Relaxed structures from a DFT study of interstitial W in PbS (Fm-3m)

They can include metastable forms and reference structures, such as a clean host or a free molecule. Learned potentials proposed many of the starting structures, and made any amorphous part.

A periodic cell (Pb27S27W, charge +5, net moment 1 μB), relaxed in HSE06 with forces of up to 0.16 eV/Å left:
55
Lattice="8.9129 0 -8.9129 0 8.9129 -8.9129 8.9129 8.9129 0" pbc="T T T"
S 8.891 8.911 -14.851
S 11.933 12.208 -14.81
S 14.634 14.644 -14.641
W 13.371 13.213 -13.369
S 12.108 14.644 -12.096
S 9.033 5.909 -11.897
Pb 11.874 5.956 -11.874
S 11.887 8.814 -11.89
Pb 8.922 8.893 -11.882
S 5.952 9.113 -11.872
Pb 5.956 11.88 -11.872
S 8.911 11.869 -11.879
S 14.809 12.204 -11.926
Pb 6.272 6.298 -11.556
Pb 11.587 11.534 -11.59
S 11.899 5.901 -9.028
S 8.913 2.955 -8.913
Pb 8.914 5.937 -8.912
Pb 2.94 5.975 -8.877
S 2.975 8.908 -8.937
Pb 5.943 8.893 -8.905
S 8.909 8.882 -8.917
Pb 11.886 8.893 -8.924
S 14.846 8.914 -8.89
S 5.947 11.868 -8.914
Pb 8.912 11.862 -8.916
S 11.878 11.863 -8.914
S 8.914 14.823 -8.913
Pb 8.916 17.816 -8.911
Pb 5.979 2.93 -8.815
S 5.929 5.905 -8.797
Pb 11.557 6.294 -6.267
Pb 6.237 11.535 -6.237
S 2.857 6.087 -6.053
S 5.95 2.868 -5.951
Pb 8.809 2.927 -5.981
Pb 0.035 5.976 -5.974
Pb 5.952 5.956 -5.954
Pb 2.912 8.886 -6
S 11.872 9.111 -5.958
Pb 11.869 11.878 -5.958
Pb 5.937 0.016 -5.932
S 8.794 5.903 -5.928
S 5.938 8.814 -5.938
Pb 8.903 8.892 -5.942
S 8.914 11.864 -5.949
Pb 2.982 0.015 -2.976
S 2.961 2.867 -2.966
S 8.934 8.915 -2.98
Pb 0.098 2.932 -2.934
Pb 8.882 5.977 -2.937
S 6.058 6.088 -2.861
Pb 6.002 8.891 -2.913
Pb 2.931 2.924 -0.106
Pb 5.976 5.976 -0.035

A periodic cell (Pb27S27W, charge +4, net moment 2 μB), relaxed in HSE06:
55
Lattice="8.9129 0 -8.9129 0 8.9129 -8.9129 8.9129 8.9129 0" pbc="T T T"
S 8.925 8.917 -14.846
S 12.019 12.079 -14.796
S 14.607 14.523 -14.609
W 13.153 13.251 -13.159
S 14.79 12.102 -12.005
S 11.981 14.827 -11.966
S 9.031 5.922 -11.894
Pb 8.897 8.9 -11.892
S 11.881 8.911 -11.859
S 5.961 9.072 -11.875
S 8.919 11.849 -11.844
Pb 6.272 6.259 -11.667
Pb 11.558 11.538 -11.562
S 11.918 5.925 -9.017
S 5.943 11.896 -9.006
Pb 5.975 2.921 -8.856
S 8.918 2.966 -8.908
Pb 8.891 5.935 -8.897
Pb 2.934 5.962 -8.874
S 2.995 8.904 -8.925
Pb 5.93 8.899 -8.909
S 8.928 8.896 -8.906
Pb 11.867 8.893 -8.915
S 14.867 8.921 -8.906
S 11.856 11.849 -8.921
Pb 8.895 11.87 -8.901
S 8.954 14.832 -8.934
S 5.96 5.931 -8.845
Pb 11.657 6.249 -6.269
Pb 6.219 11.637 -6.226
S 6.007 2.794 -6.003
Pb 8.851 2.92 -5.983
Pb 5.97 5.943 -5.979
Pb 0.017 5.959 -5.973
S 2.852 6.053 -5.991
Pb 2.934 8.881 -6
Pb 8.886 8.891 -5.954
Pb 14.864 8.898 -5.974
S 8.843 5.93 -5.937
S 5.944 8.753 -5.925
S 11.893 9.052 -5.945
S 9.007 11.89 -5.934
Pb 11.87 11.887 -5.945
Pb 2.969 0.056 -2.991
Pb 0.063 2.969 -2.973
S 2.974 2.976 -2.979
Pb 5.938 2.982 -2.972
Pb 2.99 5.943 -3
Pb 5.978 8.889 -2.956
S 8.947 8.903 -2.975
Pb 8.867 5.97 -2.945
S 6.002 6.072 -2.85
Pb 2.962 2.967 -0.07
Pb 5.96 5.966 -0.021
Pb 8.91 8.912 -0.017

A periodic cell (Pb27S27W, charge +3, net moment 3 μB), relaxed in HSE06:
55
Lattice="8.9129 0 -8.9129 0 8.9129 -8.9129 8.9129 8.9129 0" pbc="T T T"
Pb 14.854 17.777 -14.885
S 8.927 8.886 -14.831
S 12.158 12.029 -14.745
S 14.718 14.545 -14.71
W 13.142 13.568 -13.154
S 14.737 12.063 -12.131
S 8.982 5.924 -11.902
Pb 11.873 5.934 -11.884
Pb 8.876 8.911 -11.898
S 11.894 8.9 -11.863
S 5.963 8.97 -11.869
Pb 5.932 11.87 -11.865
S 8.878 11.862 -11.862
S 11.874 14.952 -11.835
Pb 6.243 6.177 -11.579
Pb 11.599 11.588 -11.613
S 5.935 11.859 -9.037
S 8.921 2.956 -8.909
Pb 8.874 5.923 -8.886
S 11.916 5.935 -8.94
S 2.991 8.894 -8.903
Pb 5.921 8.907 -8.898
S 8.923 8.882 -8.894
Pb 11.862 8.903 -8.9
S 14.86 8.881 -8.903
Pb 14.882 11.812 -8.875
Pb 8.881 11.861 -8.899
S 11.878 11.861 -8.883
Pb 5.936 14.836 -8.923
S 8.942 14.822 -8.924
Pb 2.928 5.944 -8.821
S 5.95 5.912 -8.826
Pb 11.569 6.172 -6.242
Pb 6.125 11.654 -6.134
S 6.047 2.786 -6.039
Pb 8.863 2.895 -5.987
Pb 2.955 8.875 -5.952
Pb 8.868 8.897 -5.956
Pb 5.924 5.904 -5.931
S 8.842 5.923 -5.938
S 2.907 5.989 -5.918
S 5.944 8.716 -5.925
S 11.889 8.941 -5.943
S 9.047 11.865 -5.924
Pb 11.848 11.863 -5.946
Pb 8.91 14.828 -5.946
Pb 2.935 0.077 -2.97
Pb 5.926 8.882 -2.981
S 8.933 8.89 -2.964
Pb 8.921 11.869 -2.977
S 2.939 2.993 -2.941
S 5.944 6.014 -2.893
Pb 8.813 5.95 -2.947
Pb 2.957 2.953 -0.017
Pb 8.894 8.891 -0.013

A periodic cell (Pb27S27W, charge +2, net moment 4 μB), relaxed in HSE06:
55
Lattice="8.9129 0 -8.9129 0 8.9129 -8.9129 8.9129 8.9129 0" pbc="T T T"
Pb 8.882 11.81 -14.891
Pb 14.839 17.778 -14.858
S 8.931 8.889 -14.83
S 12.103 12.019 -14.827
S 14.701 14.581 -14.694
W 13.155 13.514 -13.161
S 14.826 12.035 -12.082
S 9.02 5.913 -11.878
Pb 8.878 8.877 -11.888
S 5.944 9.009 -11.886
Pb 5.919 11.87 -11.869
S 11.884 15.008 -11.863
S 11.864 8.977 -11.839
S 8.922 11.835 -11.842
Pb 6.205 6.162 -11.589
Pb 11.614 11.618 -11.62
S 11.896 5.918 -9.017
S 5.934 11.847 -9.022
S 8.909 2.962 -8.9
Pb 2.936 5.943 -8.868
Pb 8.884 5.91 -8.89
S 2.973 8.894 -8.885
Pb 5.916 8.883 -8.889
S 8.91 8.895 -8.886
Pb 11.861 8.875 -8.897
S 14.857 8.886 -8.916
S 11.854 11.839 -8.922
Pb 14.877 11.816 -8.894
Pb 2.969 11.873 -8.917
Pb 8.877 11.853 -8.887
S 8.921 14.842 -8.908
Pb 8.896 17.788 -8.916
S 5.945 5.903 -8.799
Pb 11.581 6.153 -6.202
Pb 6.107 11.654 -6.115
S 6.034 2.796 -6.026
S 2.872 6.004 -5.975
Pb 2.939 8.882 -5.975
Pb 5.903 5.886 -5.913
S 8.791 5.906 -5.928
S 5.958 8.736 -5.945
Pb 8.866 8.876 -5.943
S 11.904 8.998 -5.924
S 9.029 11.852 -5.927
Pb 11.855 11.87 -5.927
Pb 8.926 14.822 -5.934
Pb 2.959 0.059 -2.982
S 2.992 3.04 -2.989
Pb 2.982 5.918 -2.991
Pb 5.954 8.889 -2.96
Pb 8.903 11.877 -2.98
Pb 8.866 5.944 -2.941
S 5.983 6.014 -2.873
S 8.906 8.89 -2.948
Pb 5.927 5.912 -0.016

A periodic cell (Pb27S27W, charge +1, net moment 3 μB), relaxed in HSE06 with forces of up to 0.17 eV/Å left:
55
Lattice="8.9129 0 -8.9129 0 8.9129 -8.9129 8.9129 8.9129 0" pbc="T T T"
Pb 8.915 8.852 -17.753
Pb 11.883 11.905 -17.795
Pb 14.847 14.846 -17.814
Pb 17.81 15.003 -15.001
S 8.931 8.914 -14.896
Pb 11.899 14.856 -14.856
Pb 14.835 17.787 -14.867
Pb 8.934 11.877 -14.827
S 11.885 11.874 -14.842
Pb 14.769 11.886 -14.844
S 14.905 14.854 -14.847
S 14.583 12.087 -11.978
Pb 14.766 8.841 -11.875
S 11.942 8.988 -11.87
Pb 5.952 11.832 -11.862
Pb 11.831 11.89 -11.895
Pb 8.93 14.766 -11.91
S 11.966 14.935 -11.859
Pb 14.819 14.865 -11.899
Pb 11.882 17.786 -11.902
S 9.024 5.68 -11.85
Pb 8.875 8.886 -11.841
S 5.992 8.975 -11.835
S 8.762 11.688 -11.814
Pb 17.13 11.135 -11.231
Pb 8.903 11.839 -8.954
S 5.974 5.906 -8.899
Pb 8.939 5.923 -8.89
Pb 3.032 5.989 -8.918
S 11.919 5.955 -8.878
S 2.973 8.921 -8.9
Pb 5.961 8.914 -8.915
Pb 11.898 8.884 -8.886
S 8.923 8.987 -8.944
S 6.02 11.85 -8.929
S 11.973 11.891 -8.906
S 8.944 14.953 -8.915
S 14.828 8.849 -8.839
Pb 14.795 11.851 -8.845
S 9.074 3.153 -8.698
Pb 3.135 2.959 -6.063
S 5.985 2.968 -5.993
Pb 5.934 5.969 -5.987
Pb 3.018 8.895 -5.977
S 3.026 5.949 -5.933
S 8.953 5.899 -5.926
Pb 8.93 8.78 -5.926
S 5.953 8.908 -5.883
S 11.906 8.915 -5.942
S 8.823 11.733 -5.937
W 0.828 3.764 -4.066
S 9.097 8.579 -3.104
Pb 3.088 6.035 -2.953
S 6.03 6.031 -2.953
S 2.772 3.098 -2.934

A periodic cell (Pb27S27W), relaxed in HSE06:
55
Lattice="8.9129 0 -8.9129 0 8.9129 -8.9129 8.9129 8.9129 0" pbc="T T T"
Pb 11.911 11.927 -17.802
Pb 14.814 17.724 -14.865
S 8.922 8.919 -14.828
Pb 17.782 14.848 -14.842
S 12.085 12.004 -14.75
S 14.557 14.501 -14.661
W 12.863 13.716 -13.001
S 14.59 12.056 -12.127
S 12.098 8.727 -12.019
Pb 8.914 3.016 -11.881
S 9.22 6.042 -11.901
Pb 8.945 8.929 -11.907
S 6.09 8.961 -11.903
Pb 5.942 11.885 -11.877
S 8.693 11.971 -11.926
Pb 6.256 5.991 -11.666
Pb 11.569 11.582 -11.662
S 11.912 15.177 -11.724
S 12.131 6.011 -9.164
S 6.008 11.864 -9.065
Pb 11.925 8.908 -8.957
S 3.014 8.966 -8.981
S 9.072 14.749 -8.952
Pb 8.968 17.804 -8.972
Pb 5.983 2.911 -8.887
S 8.959 2.887 -8.918
Pb 8.94 5.94 -8.86
S 8.933 8.832 -8.873
Pb 5.949 8.883 -8.935
S 14.88 8.918 -8.918
Pb 8.937 11.888 -8.922
Pb 5.967 14.844 -8.903
Pb 2.969 5.912 -8.759
S 6.082 5.918 -8.789
S 11.968 11.94 -8.787
Pb 11.446 5.962 -6.257
S 6.069 2.716 -6.093
Pb 8.858 2.901 -5.98
S 2.726 6.063 -6.024
S 5.942 8.694 -5.956
Pb 2.964 8.926 -5.97
Pb 8.878 8.899 -5.969
S 11.904 8.946 -6.034
Pb 6.019 11.763 -6.044
S 9.056 11.867 -5.974
Pb 11.858 11.863 -5.962
Pb 5.849 5.891 -5.882
S 8.598 5.92 -5.914
Pb 2.94 0.222 -2.99
Pb 3.097 5.926 -3.043
Pb 8.85 5.913 -3.026
Pb 5.959 8.927 -3.007
S 9.04 8.988 -2.976
S 2.815 2.963 -2.879
S 6.133 6.072 -2.822

A periodic cell (Pb27S27W, charge +4), relaxed in HSE06:
55
Lattice="8.9129 0 -8.9129 0 8.9129 -8.9129 8.9129 8.9129 0" pbc="T T T"
Pb 14.862 17.776 -14.884
S 8.947 8.899 -14.826
S 11.915 11.955 -14.756
S 14.6 14.468 -14.599
W 12.904 13.36 -13.356
S 14.612 12.265 -12.139
S 11.901 14.771 -11.957
S 11.959 8.756 -11.879
Pb 8.881 8.925 -11.887
S 8.858 11.897 -11.86
S 9.051 5.951 -11.83
S 5.999 9.078 -11.847
Pb 5.984 11.864 -11.845
Pb 6.292 6.173 -11.653
Pb 11.624 11.463 -11.52
S 11.968 5.958 -8.99
S 5.963 11.903 -8.974
Pb 5.963 2.903 -8.861
S 8.951 2.963 -8.902
Pb 8.884 5.936 -8.889
Pb 14.86 5.954 -8.914
S 3.004 8.94 -8.902
Pb 5.938 8.905 -8.911
S 8.946 8.9 -8.886
Pb 11.864 8.883 -8.933
S 14.869 8.912 -8.867
Pb 8.883 11.867 -8.922
S 8.983 14.826 -8.891
Pb 2.918 5.938 -8.822
S 6.001 5.925 -8.815
S 11.916 11.929 -8.822
Pb 11.591 6.324 -6.299
Pb 6.268 11.642 -6.14
S 5.987 2.742 -6.031
Pb 8.784 2.907 -5.966
Pb 5.97 5.923 -5.963
S 2.841 5.991 -5.984
Pb 2.921 8.792 -5.988
Pb 11.872 11.868 -5.961
Pb 8.91 14.834 -5.964
S 8.826 5.92 -5.888
S 5.962 8.714 -5.888
Pb 8.863 8.878 -5.95
S 11.922 9.014 -5.945
S 9.042 11.856 -5.934
Pb 0.014 2.967 -2.954
Pb 2.995 5.919 -2.993
Pb 8.802 5.961 -2.95
Pb 5.955 8.904 -2.95
S 8.979 8.91 -2.959
Pb 2.925 0.071 -2.942
S 2.874 2.882 -2.918
S 5.999 6.138 -2.806
Pb 2.923 2.936 -0.104
Pb 8.896 8.9 -0.007

A periodic cell (Pb27S27W, charge +4, net moment 2 μB), relaxed in HSE06 with forces of up to 0.10 eV/Å left:
55
Lattice="8.9129 0 -8.9129 0 8.9129 -8.9129 8.9129 8.9129 0" pbc="T T T"
S 8.926 8.913 -14.819
S 11.995 11.962 -14.807
S 14.642 14.537 -14.628
W 13.097 13.327 -13.291
S 14.711 12.188 -12.054
S 9.02 5.914 -11.859
Pb 8.876 8.905 -11.887
Pb 5.945 11.87 -11.86
S 11.969 14.811 -11.925
S 11.892 8.882 -11.848
S 5.97 9.071 -11.838
S 8.892 11.852 -11.841
Pb 6.257 6.224 -11.632
Pb 11.582 11.547 -11.577
S 5.948 11.883 -8.981
S 8.922 2.96 -8.889
Pb 8.873 5.926 -8.903
S 11.916 5.95 -8.944
S 2.997 8.913 -8.897
Pb 5.91 8.902 -8.918
S 8.926 8.889 -8.879
Pb 11.849 8.888 -8.921
S 14.876 8.902 -8.866
Pb 8.885 11.859 -8.904
S 11.861 11.866 -8.914
S 8.956 14.827 -8.893
Pb 11.836 14.842 -8.881
Pb 5.959 2.908 -8.846
S 5.965 5.92 -8.82
Pb 11.595 6.235 -6.25
Pb 6.217 11.591 -6.19
S 5.982 2.798 -6.002
Pb 8.843 2.906 -5.969
Pb 5.944 5.927 -5.968
Pb 2.927 8.85 -5.976
Pb 8.864 8.883 -5.958
Pb 14.85 8.891 -5.97
Pb 8.928 14.847 -5.965
S 8.849 5.941 -5.907
S 2.877 5.967 -5.943
S 5.944 8.738 -5.896
S 11.871 8.957 -5.937
S 8.993 11.885 -5.924
Pb 11.86 11.871 -5.936
Pb 0.055 2.95 -2.956
S 2.934 2.949 -2.977
Pb 2.964 5.931 -2.994
Pb 5.954 8.89 -2.955
S 8.955 8.891 -2.952
Pb 11.854 8.94 -2.982
Pb 8.852 5.966 -2.941
S 5.992 6.098 -2.847
Pb 2.939 2.948 -0.047
Pb 5.946 5.958 -0.02
Pb 8.897 8.901 -0.008

A periodic cell (Pb27S27W, charge +2, net moment 2 μB), relaxed in HSE06:
55
Lattice="8.9129 0 -8.9129 0 8.9129 -8.9129 8.9129 8.9129 0" pbc="T T T"
S 8.94 8.899 -14.856
Pb 14.864 17.752 -14.885
S 12.156 12.043 -14.76
S 14.724 14.548 -14.713
W 13.101 13.618 -13.111
S 14.755 12.059 -12.154
S 9.009 5.945 -11.934
Pb 11.881 5.947 -11.889
Pb 8.889 8.912 -11.914
S 11.928 8.904 -11.901
S 5.982 8.981 -11.901
S 8.866 11.885 -11.888
S 11.871 15.03 -11.838
Pb 6.244 6.175 -11.564
Pb 11.601 11.607 -11.618
S 5.952 11.861 -9.06
S 11.956 5.949 -8.988
S 8.934 2.972 -8.928
Pb 8.892 5.938 -8.905
S 3.002 8.916 -8.929
Pb 5.937 8.909 -8.896
S 8.931 8.906 -8.908
Pb 11.891 8.908 -8.908
S 14.877 8.902 -8.927
Pb 14.898 11.816 -8.896
Pb 2.983 11.884 -8.916
Pb 8.899 11.875 -8.909
S 11.896 11.876 -8.878
Pb 5.948 14.826 -8.911
S 8.967 14.83 -8.946
Pb 8.923 17.799 -8.944
Pb 2.964 5.935 -8.817
S 5.964 5.921 -8.802
Pb 11.554 6.159 -6.246
S 6.072 2.758 -6.07
Pb 6.129 11.711 -6.123
Pb 8.892 2.9 -5.996
Pb 2.977 8.889 -5.951
Pb 8.877 8.904 -5.959
S 11.914 8.96 -5.968
S 9.068 11.859 -5.95
Pb 8.901 14.823 -5.953
Pb 5.913 5.896 -5.921
S 8.802 5.922 -5.946
S 2.885 6.006 -5.948
S 5.96 8.723 -5.95
Pb 11.877 11.886 -5.949
Pb 2.948 0.116 -2.977
Pb 5.94 2.978 -2.971
Pb 8.816 5.937 -2.981
Pb 5.933 8.894 -2.995
S 8.953 8.918 -2.983
Pb 8.905 11.887 -2.992
S 2.941 3.004 -2.947
S 5.967 6.022 -2.878

A periodic cell (Pb27S27W, charge +1, net moment 1 μB), relaxed in HSE06:
55
Lattice="8.9129 0 -8.9129 0 8.9129 -8.9129 8.9129 8.9129 0" pbc="T T T"
Pb 11.864 11.89 -17.772
Pb 14.853 14.849 -17.8
Pb 8.927 8.877 -17.724
S 11.999 11.846 -14.973
S 8.938 8.928 -14.892
Pb 11.95 14.87 -14.892
S 14.882 14.862 -14.883
Pb 8.921 11.896 -14.767
Pb 14.801 11.89 -14.828
Pb 14.854 17.801 -14.846
S 14.525 12.049 -11.977
S 8.927 5.781 -11.897
S 11.928 8.924 -11.927
Pb 14.778 8.866 -11.854
S 5.987 8.967 -11.897
Pb 11.812 11.896 -11.874
Pb 8.95 14.777 -11.884
Pb 14.795 14.832 -11.881
S 11.928 14.88 -11.918
Pb 11.887 17.728 -11.891
Pb 8.86 8.952 -11.804
Pb 5.956 11.849 -11.841
S 8.732 11.727 -11.672
Pb 17.119 11.095 -11.182
S 11.903 5.952 -8.958
S 11.94 11.89 -9.001
S 8.92 14.941 -8.974
S 5.953 5.872 -8.931
Pb 3.032 5.97 -8.913
S 14.795 8.828 -8.887
S 2.928 8.902 -8.948
Pb 5.97 8.928 -8.901
Pb 11.908 8.886 -8.883
S 8.89 8.964 -8.947
S 5.954 11.828 -8.931
Pb 8.893 11.858 -8.899
Pb 8.94 5.921 -8.834
Pb 14.81 11.859 -8.846
S 9 3.126 -8.565
Pb 3.109 2.982 -6.074
Pb 0.038 6.079 -6.102
S 6.029 2.972 -6.001
S 3 5.932 -5.991
Pb 5.97 5.972 -5.98
S 8.924 5.975 -5.982
Pb 3.045 8.909 -5.987
S 11.918 8.866 -5.988
Pb 8.96 8.818 -5.921
S 5.962 8.899 -5.931
S 9.003 11.856 -5.752
W 0.83 3.81 -3.775
S 2.812 2.934 -3.062
S 9.093 8.57 -3.135
S 6.013 6.027 -2.989
Pb 3.159 6.085 -2.977

A periodic cell (Pb27S27W, charge +3, net moment 3 μB), relaxed in HSE06:
55
Lattice="8.9129 0 -8.9129 0 8.9129 -8.9129 8.9129 8.9129 0" pbc="T T T"
Pb 14.861 17.78 -14.893
S 8.938 8.897 -14.823
S 11.988 12.04 -14.75
S 14.635 14.411 -14.647
W 13.027 13.326 -13.123
S 14.699 12.125 -12.042
S 8.995 5.976 -11.865
S 11.971 8.778 -11.906
Pb 8.889 8.93 -11.888
S 6.009 9.053 -11.875
Pb 5.94 11.886 -11.875
S 8.806 11.936 -11.883
S 11.886 14.846 -11.886
Pb 6.245 6.239 -11.669
Pb 11.528 11.466 -11.543
S 11.934 5.968 -8.969
S 5.961 11.881 -9.015
Pb 5.971 2.903 -8.855
S 8.945 2.968 -8.917
S 5.978 5.926 -8.857
Pb 8.881 5.934 -8.893
S 3.004 8.92 -8.917
Pb 5.929 8.898 -8.903
S 8.932 8.898 -8.881
Pb 11.862 8.904 -8.922
S 14.869 8.905 -8.898
Pb 8.891 11.863 -8.9
Pb 5.947 14.842 -8.894
S 8.965 14.826 -8.908
Pb 2.938 5.93 -8.832
S 11.908 11.916 -8.838
Pb 11.638 6.242 -6.242
Pb 6.198 11.676 -6.18
S 6.006 2.737 -6.023
Pb 8.844 2.905 -5.973
Pb 5.958 5.921 -5.966
S 2.853 6.008 -5.954
Pb 2.927 8.84 -5.966
Pb 8.865 8.88 -5.958
S 11.916 9.003 -5.968
Pb 8.893 14.836 -5.961
S 8.845 5.916 -5.918
S 5.958 8.688 -5.924
S 9.02 11.864 -5.944
Pb 11.866 11.873 -5.947
Pb 2.917 0.084 -2.958
Pb 0.036 2.972 -2.955
Pb 2.982 5.927 -2.995
Pb 8.819 5.946 -2.957
Pb 5.943 8.867 -2.968
S 8.967 8.927 -2.959
S 2.9 2.928 -2.929
S 5.971 6.068 -2.849
Pb 2.948 2.963 -0.043
Pb 8.906 8.905 -0.017

A periodic cell (Pb27S27W, charge +6), relaxed in DD-RSH-CAM:
55
Lattice="8.9129 0 -8.9129 0 8.9129 -8.9129 8.9129 8.9129 0" pbc="T T T"
S 8.892 8.914 -14.844
S 12.066 12.126 -14.679
S 14.637 14.678 -14.646
W 13.37 13.354 -13.37
S 14.679 12.131 -12.055
S 12.103 14.678 -12.094
S 9.026 5.935 -11.898
Pb 11.868 5.943 -11.865
S 11.902 8.786 -11.901
Pb 8.931 8.907 -11.879
S 5.958 9.054 -11.868
S 8.859 11.902 -11.881
Pb 5.983 11.866 -11.842
Pb 11.551 11.502 -11.558
Pb 6.309 6.329 -11.521
S 11.903 5.929 -9.018
S 5.944 11.902 -8.965
S 8.913 2.958 -8.913
Pb 8.917 5.945 -8.91
Pb 2.936 5.973 -8.852
S 2.982 8.911 -8.936
Pb 5.946 8.908 -8.896
S 8.911 8.877 -8.916
Pb 11.884 8.902 -8.929
S 14.842 8.915 -8.89
Pb 8.911 11.883 -8.915
S 11.88 11.894 -8.865
S 8.915 14.824 -8.912
Pb 8.914 17.818 -8.912
Pb 5.988 2.921 -8.813
S 5.928 5.932 -8.807
Pb 11.517 6.325 -6.306
Pb 6.271 11.502 -6.273
Pb 5.959 0.048 -5.958
S 5.988 2.868 -5.99
Pb 8.807 2.921 -5.99
Pb 5.96 5.943 -5.96
Pb 0.06 5.975 -5.976
S 2.864 6.049 -6.043
Pb 2.92 8.832 -5.992
S 11.866 9.043 -5.961
Pb 11.841 11.856 -5.986
S 8.803 5.933 -5.924
S 5.926 8.786 -5.923
Pb 8.897 8.903 -5.944
S 8.964 11.894 -5.947
Pb 2.956 0.048 -2.955
S 8.934 8.917 -2.985
Pb 0.1 2.922 -2.927
S 2.92 2.868 -2.928
Pb 8.852 5.979 -2.939
S 6.052 6.061 -2.868
Pb 5.991 8.841 -2.924
Pb 2.922 2.919 -0.107
Pb 5.976 5.977 -0.064

A periodic cell (Pb27S27W, charge +5, net moment 1 μB), relaxed in DD-RSH-CAM:
55
Lattice="8.9129 0 -8.9129 0 8.9129 -8.9129 8.9129 8.9129 0" pbc="T T T"
S 8.888 8.91 -14.848
S 11.936 12.215 -14.808
S 14.636 14.634 -14.645
W 13.371 13.215 -13.368
S 12.104 14.634 -12.094
S 9.033 5.911 -11.9
Pb 11.879 5.959 -11.876
S 11.895 8.814 -11.892
Pb 8.93 8.901 -11.879
S 5.951 9.111 -11.872
Pb 5.962 11.884 -11.865
S 8.916 11.872 -11.873
S 14.806 12.21 -11.929
Pb 6.266 6.283 -11.563
Pb 11.593 11.537 -11.597
S 11.903 5.905 -9.026
S 8.913 2.958 -8.914
Pb 8.916 5.94 -8.911
Pb 2.938 5.965 -8.871
S 2.979 8.907 -8.941
Pb 5.948 8.903 -8.897
S 8.911 8.885 -8.916
Pb 11.884 8.899 -8.927
S 14.843 8.914 -8.889
S 5.951 11.872 -8.909
Pb 8.911 11.866 -8.914
S 11.873 11.865 -8.92
S 8.914 14.82 -8.912
Pb 8.914 17.809 -8.912
Pb 5.973 2.932 -8.818
S 5.925 5.908 -8.799
Pb 11.563 6.282 -6.262
Pb 6.232 11.536 -6.233
Pb 8.811 2.933 -5.975
Pb 0.04 5.966 -5.975
S 2.864 6.08 -6.044
Pb 2.917 8.879 -5.995
S 11.869 9.106 -5.96
S 8.908 11.865 -5.954
Pb 11.862 11.875 -5.964
Pb 5.932 0.016 -5.933
S 5.94 2.873 -5.941
S 8.796 5.909 -5.925
Pb 5.95 5.96 -5.948
S 5.934 8.815 -5.931
Pb 8.899 8.899 -5.943
Pb 2.981 0.016 -2.982
S 2.97 2.873 -2.975
S 8.935 8.916 -2.983
Pb 0.096 2.935 -2.942
Pb 8.873 5.971 -2.938
S 6.05 6.084 -2.869
Pb 5.999 8.882 -2.917
Pb 2.938 2.93 -0.104
Pb 5.976 5.969 -0.043

A periodic cell (Pb27S27W, charge +4, net moment 2 μB), relaxed in DD-RSH-CAM:
55
Lattice="8.9129 0 -8.9129 0 8.9129 -8.9129 8.9129 8.9129 0" pbc="T T T"
S 8.925 8.914 -14.843
S 12.024 12.079 -14.789
S 14.629 14.531 -14.63
W 13.173 13.292 -13.187
S 14.778 12.11 -12.012
S 11.973 14.821 -11.955
S 9.018 5.928 -11.89
Pb 8.9 8.904 -11.891
S 11.89 8.9 -11.866
S 5.967 9.063 -11.874
S 8.914 11.864 -11.852
Pb 6.267 6.258 -11.65
Pb 11.573 11.55 -11.578
S 11.917 5.931 -9.002
S 5.945 11.892 -9
Pb 5.975 2.923 -8.856
S 8.922 2.967 -8.91
Pb 8.894 5.935 -8.901
Pb 2.938 5.96 -8.874
S 2.996 8.907 -8.926
Pb 5.931 8.903 -8.911
S 8.929 8.897 -8.906
Pb 11.87 8.896 -8.917
S 14.865 8.918 -8.905
Pb 8.896 11.872 -8.901
S 11.864 11.86 -8.918
S 8.954 14.832 -8.932
S 5.957 5.928 -8.849
Pb 11.639 6.247 -6.264
Pb 6.21 11.618 -6.219
S 5.995 2.802 -5.995
Pb 8.849 2.921 -5.981
Pb 5.961 5.937 -5.975
Pb 0.017 5.954 -5.97
S 2.868 6.038 -5.975
Pb 2.939 8.877 -5.994
Pb 8.886 8.895 -5.952
Pb 14.862 8.893 -5.971
S 11.89 9.039 -5.951
S 8.846 5.927 -5.933
S 5.943 8.748 -5.926
S 9.001 11.887 -5.937
Pb 11.867 11.883 -5.948
Pb 2.969 0.054 -2.989
Pb 0.062 2.968 -2.97
S 2.974 2.973 -2.98
Pb 5.941 2.98 -2.969
Pb 2.986 5.948 -2.998
Pb 5.973 8.892 -2.961
S 8.95 8.908 -2.975
Pb 8.866 5.969 -2.949
S 5.987 6.064 -2.866
Pb 2.96 2.965 -0.07
Pb 5.958 5.961 -0.022
Pb 8.912 8.911 -0.015

A periodic cell (Pb27S27W, charge +3, net moment 3 μB), relaxed in DD-RSH-CAM:
55
Lattice="8.9129 0 -8.9129 0 8.9129 -8.9129 8.9129 8.9129 0" pbc="T T T"
Pb 14.853 17.766 -14.884
S 8.926 8.886 -14.832
S 12.151 12.034 -14.746
S 14.715 14.55 -14.708
W 13.147 13.56 -13.16
S 14.737 12.07 -12.123
S 8.981 5.921 -11.905
Pb 8.879 8.909 -11.899
S 11.895 8.899 -11.865
S 5.963 8.973 -11.871
Pb 5.928 11.877 -11.87
S 8.875 11.865 -11.862
S 11.879 14.954 -11.836
Pb 6.241 6.181 -11.575
Pb 11.596 11.592 -11.611
S 5.933 11.861 -9.036
S 8.92 2.958 -8.908
Pb 8.876 5.922 -8.889
S 11.919 5.934 -8.939
S 2.99 8.893 -8.904
Pb 5.919 8.907 -8.898
S 8.922 8.883 -8.893
Pb 11.865 8.903 -8.902
S 14.861 8.882 -8.903
Pb 14.88 11.812 -8.88
Pb 8.881 11.863 -8.898
S 11.878 11.864 -8.881
Pb 5.937 14.836 -8.919
S 8.944 14.822 -8.925
Pb 2.932 5.943 -8.829
S 5.948 5.909 -8.823
Pb 11.565 6.174 -6.24
Pb 6.127 11.647 -6.137
S 6.046 2.782 -6.038
Pb 8.868 2.896 -5.986
Pb 2.955 8.877 -5.952
Pb 8.867 8.897 -5.952
Pb 5.918 5.894 -5.925
S 8.838 5.921 -5.936
S 2.906 5.99 -5.917
S 5.943 8.711 -5.925
S 11.89 8.942 -5.944
S 9.046 11.867 -5.923
Pb 11.853 11.868 -5.943
Pb 8.906 14.83 -5.947
Pb 2.939 0.069 -2.972
Pb 2.962 5.934 -2.972
Pb 8.822 5.949 -2.95
Pb 5.925 8.885 -2.982
S 8.934 8.889 -2.964
Pb 8.92 11.868 -2.975
S 2.939 2.993 -2.942
S 5.943 6.016 -2.892
Pb 2.956 2.952 -0.017
Pb 8.896 8.89 -0.013
